Computed values

Compound; Space group; System; Functional; Remark; Result; experiment
CuRu₂Zr₃; No. 123; on the lattice of Zr3Fe2Cu; optB88-vdW; -; calculated band gap 0.0 eV; -
CdFe₅; No. 65; -; PBEsol; -; volume 12 Å³/atom; -
TiO2; P42/mnm; on the lattice of SnO2; LDA; -; calculated smallest direct gap 1.491 eV; unstrained TiO2 (rutile, P42/mnm): smallest direct gap 3.2 eV
SnNi₇; No. 187; -; PBEsol; -; formation energy 0.0 eV/atom; -
SmSF; No. 129; -; mTASK; -; net magnetic moment 1.7 μB/atom; -
Fe₂B; No. 140; spins 120° spiral; r2SCAN; -; "density of states within about 0.4 eV of the Fermi level 0.691 states/eV per atom; largest spin moment on one atom 2.243 μB"; Fe2B (tetragonal CuAl2-type, I4/mcm): ordered moment 1.9 μB (for Fe)
CuSiF₆; No. 148; -; PBEsol; -; volume 11 Å³/atom; -
AlInSe₂; No. 122; at 1 GPa; HSE06; -; volume 27 Å³/atom; -
In₅P₂BiSb₂; No. 160; -; SevenNet-0 (machine-learned potential); without LO-TO splitting; highest zone-center phonon frequency 305 cm-1; -
HgB₂C₈N₈; No. 164; -; HLE16; doubtful; hole mass (harmonic mean over directions) 4.346 m_e; -
Ti₄ZrSe₁₀; No. 164; on the lattice of ZrTi4S10; r2SCAN+D3(BJ); -; bulk modulus 75 GPa; -
ZrO₂; No. 152; -; MACE-MPA-0 (machine-learned potential); -; volume 26 Å³/atom; ZrO2 (P21/c): volume 11.88 Å³/atom (diffraction)
Al₂Co₂Y; No. 139; -; HSE06; -; formation energy -0.2 eV/atom; -
BaCu3O4; Cmmm; -; r2SCAN; doubtful; largest spin moment on one atom 0.526 μB; -
Sn₄CdZnO₆; No. 6; -; GAM; doubtful: it includes the strain energy of another functional's geometry; formation energy -1.0 eV/atom; -
Co5Al3; P3m1; -; HSE06; -; "density of states within about 0.2 eV of the Fermi level 0.322 states/eV per atom; spin polarisation near the Fermi level -14.28 %; largest spin moment on one atom 2.208 μB"; -